Simulation summary

Crystal & Symmetry & Case & Functional & Result & expt. \\
\hline
GeTe & P213 & start: r²SCAN & G₀W₀@r2SCAN & least direct gap by G0W0 from r2SCAN 1.01 eV; excess of the least direct gap over the band gap by G0W0 from r2SCAN 0.00 eV & - \\
Nb2SnO6 & Pbcn & - & HSE06 hybrid DFT & calculated least direct gap 3.07 eV; calculated band gap with spin-orbit coupling 3.05 eV & Nb2SnO6 (C2/c): band gap = 2.4 eV \\
Ti2ZnMgO6 & R3 & - & r2SCAN meta-GGA & calculated band gap 3.69 eV & - \\
Bi7Te & Pnnm & wavelength: 633, thickness: 10 & r2SCAN+rVV10 & mean absorption of a small sphere in water from 400 to 700 nm 7.3 μm² per μm³; mean absorption of a small sphere in water from 700 to 1350 nm 1.7 μm² per μm³; mean ε2 of the transitions between bands from 800 to 2500 nm 72.6 & - \\
TlRbO2 & R-3m & - & HSE06 hybrid DFT & calculated least direct gap 2.16 eV; calculated band gap with spin-orbit coupling 2.02 eV & - \\
NiKH3 & Pm-3m & - & r2SCAN meta-GGA & magnetic moment 0.00 μB/atom & - \\
NiTh2B10 & Pbam & - & r2SCAN meta-GGA & density 7.94 g/cm³; energy above competing phases -55 meV/atom; cohesive energy 6.65 eV/atom; states at Fermi level 0.27 per eV per atom & - \\
Ti4CO2 & Cmmm & - & r2SCAN meta-GGA & formation energy -1.93 eV/atom & - \\
Mg2K3RbSb2 & P4mm & - & r2SCAN meta-GGA & width of the clear window above the lowest plasmon 0.00 eV; width of the hyperbolic range of photon energy 0.23 eV; chroma C* 14; lightness L* 48; redness a* 7; yellowness b* -12 & - \\
In8Sr3BaGe15 & R3 & - & r2SCAN meta-GGA & volume 26.7 Å³/atom & - \\
TiNiSm2O6 & P21/c & - & r2SCAN+U & formation energy -3.22 eV/atom & - \\
PdGe2O6 & P-31m & temperature: 300 & r2SCAN meta-GGA & lattice thermal conductivity in its best direction at 300 K by the Boltzmann equation in r2SCAN 39.59 W/(m K); mean lattice thermal conductivity with one isotope of each element at 300 K by the Boltzmann equation in r2SCAN 39.73 W/(m K); share of the heat-carrying phonons' scattering that is by four-phonon collisions at 300 K by the Boltzmann equation in r2SCAN 1.7 %; free path beyond which half of the heat is carried at 300 K by the Boltzmann equation in r2SCAN 99.5 nm; lattice thermal conductivity along a at 300 K by the Boltzmann equation in r2SCAN 36.82 W/(m K); lattice thermal conductivity along b at 300 K by the Boltzmann equation in r2SCAN 36.82 W/(m K) & - \\
Al2Pt5O4 & P-3m1 & (01-12) facet & r2SCAN meta-GGA & work function 5.17 eV & - \\
ZnLa2O2 & I4/mmm & (103) facet & r2SCAN meta-GGA & work function 2.41 eV & - \\
Rb2As3 & Fmmm & - & HSE06 with spin-orbit coupling & calculated band gap 0.93 eV & - \\
Sn7Pb7BaTeO24 & R3 & temperature: 300 & Boltzmann equation in PET-MAD, on a structure that the potential relaxed and DFT didn't & mean lattice thermal conductivity at 300 K by the Boltzmann equation in a learned potential 1.71 W/(m K); lattice thermal conductivity in its best direction at 300 K by the Boltzmann equation in a learned potential 2.24 W/(m K); lattice thermal conductivity in its worst direction at 300 K by the Boltzmann equation in a learned potential 0.64 W/(m K); ratio of the best direction's lattice thermal conductivity to the worst's at 300 K by the Boltzmann equation in a learned potential 3.52; mean lattice thermal conductivity with one isotope of each element at 300 K by the Boltzmann equation in a learned potential 1.71 W/(m K); mean width of the phonons, as a share of their frequency, at 300 K by the Boltzmann equation in a learned potential 2.48 % & - \\
TlGeTe2 & P21/c & (010) surface & r2SCAN+rVV10 & surface energy 0.24 J/m2 & - \\
Sc4N3 & Pm-3m & - & r2SCAN meta-GGA & formation energy -1.80 eV/atom & - \\
NaGa3SnP4 & P3m1 & - & HSE06 hybrid DFT & calculated least direct gap 1.78 eV & - \\
Ga2BeO4 & I-42d & (100) facet & r2SCAN meta-GGA & surface energy 1.53 J/m2 & - \\
CsCl-type CsF & Pm-3m & - & HSE06 hybrid DFT & calculated least direct gap 8.01 eV & - \\
OsTe2 & Pa-3 & - & r2SCAN meta-GGA & shear modulus 98 GPa; Young's modulus 239 GPa & - \\
Cs2Te2S & Pnma & (011) facet & r2SCAN+rVV10 & surface energy 0.24 J/m2 & - \\
PdNa2H4 & P4/mmm & - & HSE06 hybrid DFT & calculated least direct gap 1.83 eV & - \\